Calculations on ScGa3C (Pm-3m, No. 221) with DFT (PBE) yield a volume of 17.0 Å3/atom.

Calculations on Ga7As6Sb (R3m) with DFT (r2SCAN) (remark: doubtful: so small a gap may close between the k-points) yield a theoretical band-gap energy of 0.06 eV.

With GLLB-SC, we obtain for KCl (Fm-3m, No. 225) (pressurized to 3 GPa) an effective mass of electrons of 0.48 m_e. In the lab, KCl (Fm-3m) at ambient pressure shows an electron mass of 0.922 m_e (polaron mass, cyclotron resonance).

Calculations on TiCrS4 (P-6m2, No. 187) with rVV10 (remark: doubtful) yield a crystallographic density Dx of 3.474 g/cm^3, a mean NN distance of 2.389 Å, a cell length a of 3.228 Å, a unit cell dimension c of 12.08 Å and an average distance from the Ti site to its 6 nearest neighbors of 2.422 Å.

Calculations on In3AlP3As (P3m1, No. 156) with GFN1-xTB (tight binding) yield a volume of 25.3 Å3/atom.

With DFT (PBEsol), we obtain for Zn2HfGeO6 (R3, No. 146) (at the lattice parameters of Zn2HfSnO6) a mean NN distance of 1.983 Å and an average distance from the Ge site to its 6 nearest neighbors of 1.956 Å.

With PET-OMat-S (machine-learned potential), we obtain for Na2Mn2AsSb (P4mm, No. 99) ((001)-plane biaxial strain: -2.25%, cell clamped out of plane) (remark: doubtful: it relaxed to a cell whose proportions differ from the given one's by over 8%) a ΔE vs. the undeformed cell of 6.421 meV per atom and an avg. in-plane stress (+ = tension) of -2.244 GPa.

Calculations on GaAlSb2 (R3m, No. 160) with DFT (PBEsol) yield a theoretical band-gap energy of 0.28 eV.

Calculations on WTiSSe3 (P3m1, No. 156) with GFN1-xTB (tight binding) yield a lowest Γ-point phonon frequency excluding acoustic modes (imaginary reported as negative) of 11.72 cm-1.

With PET-OMat-S (machine-learned potential), we obtain for Au (Fm-3m, No. 225) (-2.25% isotropic strain within the (001) plane) a volume of 17.9 Å3/atom. As measured, unstrained Au (Fm-3m) has a volume of 16.88 Å³/atom (293 K, diffraction).

With MACE-MPA-0 (machine-learned potential), we obtain for ScAlO3 (R3m, No. 160) a modulus of rigidity (Hill average) of 96.54 GPa, an E_Hill of 248.1 GPa, a stiffness matrix element C11 of 314.4 GPa, a stiffness matrix element C12 of 141.0 GPa, a stiffness matrix element C13 of 136.4 GPa and a stiffness matrix element C33 of 279.8 GPa. In experiments on ScAlO3 (perovskite, Pnma), the shear modulus is 140 GPa (isotropic aggregate value).

Calculations on SiGe (P-6m2, No. 187) with DFT (r2SCAN) yield a theoretical minimum direct band gap of 0.491 eV.